First-principles data

Task: estimate the HSE06@PBE result for trigonal InGaSSe (#156) (biaxial ε_∥ = +1.2%, (0001) plane).
Answer: calculated lowest direct band-gap energy E_dir 0.933 eV

Task: estimate the hybrid DFT (HSE06) result for orthorhombic Lu₂YN₃ (#71).
Answer: calculated lowest direct band-gap energy E_dir 1.603 eV

Q: What does GW (G0W0@PBE) give for cubic aluminum nitride (AlN) (#225) (uniaxially strained by +2% along [111], zero transverse strain)?
A: The calculated lowest direct band-gap energy E_dir is 6.611 eV.
In the lab, AlN (F-43m) shows a smallest direct gap of 5.93 eV (film, spectroscopic ellipsometry).

Task: estimate the TASK result for 3R-gallium(II) selenide.
Answer: calculated lowest direct band-gap energy E_dir 2.068 eV
Measurements on it find a band gap of 2.01 eV (295 K, photoluminescence peak).

Task: estimate the DFT (LDA) result for orthorhombic B₄P₂AsSb (#25) (+1% [001] uniaxial strain).
Answer: calculated lowest direct band-gap energy E_dir 0.852 eV

Task: estimate the HSE06@PBE result for monoclinic YAl₂BN₄ (#8) (pressure: 6 GPa).
Answer: calculated lowest direct band-gap energy E_dir 3.304 eV

Task: estimate the PBE0@PBE result for trigonal GeBiSb₃Te₇ (#156) (-0.8% [11̄00] uniaxial strain) (remark: doubtful: the step to a band edge, which was taken from another method's bands, may not hold here).
Answer: calculated lowest direct band-gap energy E_dir 0.791 eV

Q: What does HSE06@PBE give for tetragonal KLaZr₂O₆ (#121) (pressure: 4.5 GPa)?
A: The calculated lowest direct band-gap energy E_dir is 5.965 eV.